Sr3P4 in Fdd2
functional: r2SCAN meta-GGA
formation energy: -1.15 eV per atom

GaSbO4 in P21212, gap: HSE06, wavelength: 532, thickness: 500
functional: r2SCAN with independent particles and HSE06's gap
electronic permittivity by independent particles: 3.83

CsHgS in I4/mmm
functional: r2SCAN meta-GGA
volume: 47.6 Å³ per atom

Na2CdSe2 in P-4m2
functional: HSE06 hybrid DFT
calculated least direct gap: 1.87 eV

Dy3BiGe3S12 in Cc
functional: r2SCAN meta-GGA
volume: 22.0 Å³ per atom

La4Ac in R-3m
functional: phonons alone in PBEsol, at 300 K
mean free path of electrons at 300 K: 1.0 nm

inverse perovskite Sr3SnO
functional: r2SCAN meta-GGA
formation energy: -1.70 eV per atom

KTa3O5F6 in P-6
functional: r2SCAN, of the electrons alone, at long wavelengths
refractive index: 1.666
birefringence: 0.355

ThIr3B2 in P6/mmm
functional: r2SCAN meta-GGA
volume: 13.9 Å³ per atom
experimental value: volume 13.84 Å³/atom (diffraction)

KHCO3 in P1
functional: r2SCAN meta-GGA
volume: 13.3 Å³ per atom

β-MoNi4
functional: r2SCAN meta-GGA
volume: 11.3 Å³ per atom
experimental value: volume 11.66 Å³/atom (diffraction)

CaTe in F-43m
functional: r2SCAN+rVV10
net magnetic moment: 0.00 μB per atom

BiI3 in Pnma
functional: HSE06 hybrid DFT
calculated band gap: 2.55 eV
experimental value: BiI3 (R-3): band gap 1.7 eV (direct)

ReO2F in Imma, wavelength: 633, thickness: 10
functional: r2SCAN meta-GGA
yellowness b*: 4
chroma C*: 5
share of sunlight that a flat surface absorbs: 32 %
transmittance of daylight through a film 10 nm thick: 68 %
width of the hyperbolic range of photon energy: 0.00 eV
contrast of the reflectance between polarisations at 633 nm: 59 points

Re2Pt in Pnma
functional: r2SCAN meta-GGA
net magnetic moment: 0.00 μB per atom

CaY2Al2 in Pmmn, spin polarisation off
functional: r2SCAN meta-GGA
density: 3.08 g/cm³
cohesive energy: 3.84 eV/atom
states at Fermi level: 0.956 per eV per atom

NaSrP in P4/nmm
functional: r2SCAN meta-GGA
volume: 25.6 Å³ per atom

Ag2HgF4 in P43212
functional: HSE06 hybrid DFT
calculated band gap: 1.62 eV

hexagonal MoP
functional: r2SCAN meta-GGA
resistivity at 300 K of a square wire 8 nm wide in r2SCAN: 17.2 μΩ cm

CsCu4P2 in R-3m
functional: r2SCAN meta-GGA
density: 5.90 g/cm³
energy above competing phases: 12 meV/atom
cohesive energy: 3.53 eV/atom
states at Fermi level: 0.24 per eV per atom

CaLa2SnO6 in P21/c
functional: r2SCAN meta-GGA
electronic permittivity by r2SCAN: 4.16

RaAg in Pm-3m
functional: r2SCAN meta-GGA
volume: 37.1 Å³ per atom

Ba5H2O2I4 in Cmcm
functional: r2SCAN+rVV10
net magnetic moment: 0.00 μB per atom

VSeS3 in P-1
functional: r2SCAN+rVV10
remark: or more
hole mass in the heaviest direction: 50 mₑ